{"formula": "As2 O1 Sr4", "sg": "I4/mmm", "xc": "DFT-LDA", "wavenumber of the lowest-lying optical phonon at the Brillouin zone centre (negative if imaginary) [cm-1]": 66.39}
{"formula": "C2 Ge1 Si2 Sn1", "sg": "P3m1", "xc": "SevenNet-0 (machine-learned potential)", "wavenumber of the lowest-lying optical phonon at the Brillouin zone centre (negative if imaginary) [cm-1]": 44.03}
{"formula": "La2ScGaO6", "sg": "P4/mmm", "xc": "MACE-MPA-0 (machine-learned potential)", "wavenumber of the lowest-lying optical phonon at the Brillouin zone centre (negative if imaginary) [cm-1]": -218.7}
{"formula": "Fe2 Se1 Te1", "sg": "R-3m", "xc": "PET-OMat-S (machine-learned potential)", "wavenumber of the lowest-lying optical phonon at the Brillouin zone centre (negative if imaginary) [cm-1]": 42.43}
{"formula": "TiTaRuCu", "sg": "F-43m", "case": "at 2 GPa", "xc": "MACE-MPA-0 (machine-learned potential)", "wavenumber of the lowest-lying optical phonon at the Brillouin zone centre (negative if imaginary) [cm-1]": 101.6}
{"formula": "Ge3 Pb1 Sn4", "sg": "P3m1", "xc": "GFN1-xTB (tight binding)", "wavenumber of the lowest-lying optical phonon at the Brillouin zone centre (negative if imaginary) [cm-1]": 16.28}
{"formula": "cubic SrTiO3", "sg": "Pm-3m", "measured": "electronic permittivity = 5.1 (cubic perovskite, single crystal, ellipsometry), refractive index = 2.41 (visible light); SrTiO3 (phase not stated): size of the birefringence = 0.001 (single crystal, 99% 18O-substituted, ferroelectric, approximate low-temperature maximum, zero field, rotating analyzer)", "xc": "DFT (PBE)", "wavenumber of the lowest-lying optical phonon at the Brillouin zone centre (negative if imaginary) [cm-1]": -134.8, "orientationally averaged electronic relative permittivity ε_r,∞": 6.355, "n_∞ (orientational average)": 2.521, "linear birefringence (e-ray index minus o-ray index)": 0.000}
{"formula": "Ag1 Ge1 Pd2", "sg": "Fm-3m", "xc": "PET-OMat-S (machine-learned potential)", "wavenumber of the lowest-lying optical phonon at the Brillouin zone centre (negative if imaginary) [cm-1]": 108.8}
{"formula": "Ga4 Ge1 Te7", "sg": "P-3m1", "xc": "rVV10", "wavenumber of the lowest-lying optical phonon at the Brillouin zone centre (negative if imaginary) [cm-1]": -56.36}
{"formula": "TiW", "sg": "Pm-3m", "case": "+1.2% uniaxial strain along [111]", "xc": "r2SCAN meta-GGA", "wavenumber of the lowest-lying optical phonon at the Brillouin zone centre (negative if imaginary) [cm-1]": 243.5}
{"formula": "Al2 N1 P1", "sg": "P3m1", "case": "P = 5 GPa", "xc": "PBE+D3", "wavenumber of the lowest-lying optical phonon at the Brillouin zone centre (negative if imaginary) [cm-1]": 144.9}
{"formula": "Bi2 Mg2 Yb1", "sg": "P-3m1", "xc": "DFT (PBE)", "wavenumber of the lowest-lying optical phonon at the Brillouin zone centre (negative if imaginary) [cm-1]": 56.67}
{"formula": "Ag1 Al3", "sg": "P4/mmm", "xc": "DFT (PBE)", "wavenumber of the lowest-lying optical phonon at the Brillouin zone centre (negative if imaginary) [cm-1]": 65.48}
{"formula": "Ge1 Si1", "sg": "Pmma", "case": "(100) plane strained biaxially by -1%", "xc": "rSCAN", "wavenumber of the lowest-lying optical phonon at the Brillouin zone centre (negative if imaginary) [cm-1]": 106.7}
{"formula": "Pt1 Si5 W2", "sg": "P4/mmm", "xc": "PET-OMat-S (machine-learned potential)", "wavenumber of the lowest-lying optical phonon at the Brillouin zone centre (negative if imaginary) [cm-1]": -109.8}
{"formula": "Hf1 S1 Se1", "case": "atomically thin sheet, uniaxial strain ε_xx = +3.2%, x ∥ shortest lattice vector", "xc": "MACE-MPA-0 (machine-learned potential)", "wavenumber of the lowest-lying optical phonon at the Brillouin zone centre (negative if imaginary) [cm-1]": 106.1}
{"formula": "Cd2 S3 Zn1", "sg": "P3m1", "xc": "MACE-MPA-0 (machine-learned potential)", "wavenumber of the lowest-lying optical phonon at the Brillouin zone centre (negative if imaginary) [cm-1]": 35.93}
{"formula": "Mo1 Si6 W2", "sg": "C2/m", "case": "+1% equibiaxial strain in (010), other strain components zero", "xc": "r2SCAN meta-GGA", "wavenumber of the lowest-lying optical phonon at the Brillouin zone centre (negative if imaginary) [cm-1]": 127.5}
{"formula": "Si3 Sn1", "sg": "P-4m2", "xc": "r2SCAN meta-GGA", "wavenumber of the lowest-lying optical phonon at the Brillouin zone centre (negative if imaginary) [cm-1]": 106.5}
{"formula": "Ge1 Si3", "sg": "R3m", "case": "P = 1.5 GPa", "xc": "GFN1-xTB (tight binding)", "wavenumber of the lowest-lying optical phonon at the Brillouin zone centre (negative if imaginary) [cm-1]": 76.04}
{"formula": "2H-SnS2", "sg": "P-3m1", "case": "+1.8% shear strain between [1-100] and [0001]", "xc": "PET-OMat-S+D3(BJ) (machine-learned potential)", "wavenumber of the lowest-lying optical phonon at the Brillouin zone centre (negative if imaginary) [cm-1]": 196.1}
{"formula": "antifluorite K2S", "xc": "DFT-LDA", "wavenumber of the lowest-lying optical phonon at the Brillouin zone centre (negative if imaginary) [cm-1]": 135.4, "orientationally averaged electronic relative permittivity ε_r,∞": 3.243}
{"formula": "Ge2 S3 Sn1", "sg": "Cm", "xc": "DFT-LDA", "wavenumber of the lowest-lying optical phonon at the Brillouin zone centre (negative if imaginary) [cm-1]": 71.48}
{"formula": "cuprite Cu2O", "case": "+3% strain along the [111] axis, no transverse cell relaxation", "xc": "rigid-ion Morse (force field)", "wavenumber of the lowest-lying optical phonon at the Brillouin zone centre (negative if imaginary) [cm-1]": 46.37}